Calculated properties

When Pd3Sr3GeP2 (P-62m, No. 189) is calculated with r2SCAN meta-GGA, the total magnetic moment per atom is 0.00 μB per atom. When Co5Mg2SiB2 (P4/mbm, No. 127) is calculated with PBEsol, Reuss's bound at 300 K, the PBEsol-calculated K_Reuss at room temperature is 196.9 GPa. When Sn3La9C2 (P-3m1, No. 164) is calculated with DFT (PBEsol) (remark: the magnetic order is undecided), the total magnetic moment per atom is 0.08 μB per atom. When Bi2SrRa3 (Immm, No. 71) is calculated with PBEsol with the coupling to phonons, the γ is 15.74 mJ/(mol K²). We ran r2SCAN meta-GGA on InBaGeH (P3m1, No. 156) and found that its calculated density is 5.65 g cm⁻³, its formation energy ΔEcp relative to the most competing phases is -31 meV/atom and its cohesive energy is 3.24 eV/atom. We ran r2SCAN meta-GGA on InF3 (indium(III) fluoride) (Pm-3m, No. 221) and found that its volume per atom is 17.7 Å³ per atom. Measurements on InF3 (R-3c) find a volume of 15.19 Å³/atom (diffraction). When CaAc2Te7 (Pmmn) is calculated with r2SCAN+rVV10, the formation energy per atom is -1.38 eV/atom. We ran r2SCAN meta-GGA on SnInPd4Mn2 (R-3m, No. 166) and found that its max. atomic moment is 4.21 Bohr magnetons, its spontaneous magnetization is 0.79 T, its unsigned degree of spin polarisation at EF is 7 % and its FM stabilisation energy against the most favourable competing order is 14 meV per magnetic atom. We ran HSE06 with spin-orbit coupling on BiMg2GaTe2 (P63/mmc) and found that its HSE06+SOC band gap is 0.00 eV. We ran r2SCAN, of the electrons alone, at long wavelengths on LuSBr (Pmmn) and found that its birefringence Δn is 0.266 and its refractive index n is 2.106. When Al2Ga2Ba (I4/mmm, No. 139) is calculated with r2SCAN meta-GGA, the calculated density is 4.89 g cm⁻³, the formation energy ΔEcp relative to the most competing phases is -21 meV/atom, the cohesive energy is 3.42 eV/atom and the Fermi-level density of states is 0.25 per eV per atom. When Sr2Ba3Ge3 (P1, No. 1) is calculated with r2SCAN meta-GGA, the volume per atom is 36.0 Å³ per atom. We ran r2SCAN+rVV10 on CdBr2·H2O (Pnma) and found that its calculated density is 4.31 g cm⁻³, its formation energy ΔEcp relative to the most competing phases is 30 meV/atom and its cohesive energy is 3.00 eV/atom. When Tl2PbBi2O6 (P-3) is calculated with HSE06 hybrid DFT, the calculated band gap Eg is 2.21 eV. When LuScSe3 (R-3) is calculated with optB88-vdW, the total magnetic moment per atom is 0.00 μB per atom. We ran r2SCAN+D3 on BiI2Br (Pnma) and found that its calculated density is 5.50 g cm⁻³.